Calculated properties

Al/Ge co-doped 4H-SiC (N_Al = 10^20.3 cm⁻³, N_Ge = 10^19.8 cm⁻³, T_growth = 2200 °C, anion share = 1) by our DFT code (r2SCAN) -> log10 hole carrier concentration (cm-3) 20.11, acceptor ionization energy EA 0.160 eV, log10 of the solubility limit in cm⁻³ 20.65, μ − μ_sat -0.360 eV
InAs with 47% GaAs, doped with 10^18.5 cm⁻³ Zn, grown at 850 °C with anion share 0.6 and 10^−1 bar of hydrogen, annealed at 400 °C by VASP (PBEsol) (remark: in holes, at the solubility limit) -> base-10 logarithm of the doping limit per cm³ 20.69
H3C-Si-CH2-Si-OH dimer configuration (strain ε = −1%) by Quantum ESPRESSO (PBE, equivalent core) -> O 1s core-level shift 0.22 eV, ΔEB(Si 2p) of the left atom 0.68 eV
HO–Si(NH)–O–Si–CN dimers at −1% strain by GGA-PBE -> combined strain and steric hindrance energy 0.72 eV per dimer, IP 6.16 eV
ZrGeTe (space group P4/nmm) by r²SCAN -> formation energy -0.89 eV atom⁻¹
Pd2In3Sn (space group C2/m) by r²SCAN -> formation energy -0.45 eV atom⁻¹
ZrN/HfO2/SiO2 heterostructure (t_HfO2 = 2.3 nm, t_SiO2 = 0.7 nm) whose cap, oxygen and contact planes respectively contain 2 Al, 3 vacant site(s) and 4 vacant site(s) by GGA-PBE -> interface separation work (W_sep) 6.80 J m-2
NaLuO2 (space group R-3m) by HSE -> calculated bandgap 5.59 eV
NaPdSb (space group F-43m) by r²SCAN -> net magnetic moment μ 0.00 μ_B/atom
zinkosite (ZnSO4) by r2SCAN+rVV10 -> formation energy -1.61 eV atom⁻¹; vs lab value: formation enthalpy = -983 kJ/mol (powder, standard thermochemical table)
SnS doped to 10^17.5 cm⁻³ with nitrogen and grown at 400 °C with the anion chemical potential a fraction 1 of the way from the anion-poor to the anion-rich limit by VASP (PBEsol) (remark: an upper limit) -> log10 of the solubility limit in cm⁻³ 10.00
SrAg2Si2 (103) (space group I4/mmm) by GGA-PBE -> work function 3.70 eV
NpTe2 (space group Immm) by r²SCAN -> atomic volume 32.0 Å^3/atom
Rh3PbGe2 (space group P21/c) by r²SCAN -> atomic volume 16.7 Å^3/atom
diamond (111) terminated with 2/3 F and 1/3 H under −1.5% strain by our DFT code (r2SCAN) -> ionization potential 6.59 eV, electron affinity energy 2.19 eV
MgHf2 (space group P-3m1) by r2SCAN+rVV10 -> atomic volume 22.3 Å^3/atom
Na2Ce2RhAs3 (space group P63/mmc) by HSE -> calculated minimum direct band gap 0.76 eV
Ir Σ5(210) STGB with Hf segregation by our DFT code (PBE) -> solute segregation energy ΔE_seg -0.870 eV per solute, grain-boundary embrittlement energy E_emb -0.413 eV per solute, segregation energy of the least strongly bound solute atom -0.870 eV, GB excess volume 0.969 angstrom
epsilon-Tm2S3 by r²SCAN -> elongation of the Wulff shape 1, flatness of the equilibrium crystal shape 1.69, average surface energy of the equilibrium crystal shape 0.60 J m-2, energy of formation for a particle 5 nanometres in size -2.259 eV atom⁻¹
NbIO6 (space group R-3) by r²SCAN -> atomic volume 12.4 Å^3/atom
RbGeBr3 (space group Pc) by r2SCAN+rVV10 -> atomic volume 33.9 Å^3/atom; vs lab value: RbGeBr3 (Pna21): volume = 34.80 Å³/atom (diffraction)
Ca2(PO4)Br (space group Pbcm) by r²SCAN -> net magnetic moment μ 0.00 μ_B/atom
SrSI (space group P21/c) by HSE -> calculated bandgap 3.14 eV
PdAuSn2 (space group P-3m1) by r²SCAN -> ρ 10.52 g/cc, energy above the convex hull of competing phases -9 meV/atom, atomization energy per atom 3.81 eV atom⁻¹, DOS at the Fermi level 0.33 per eV per atom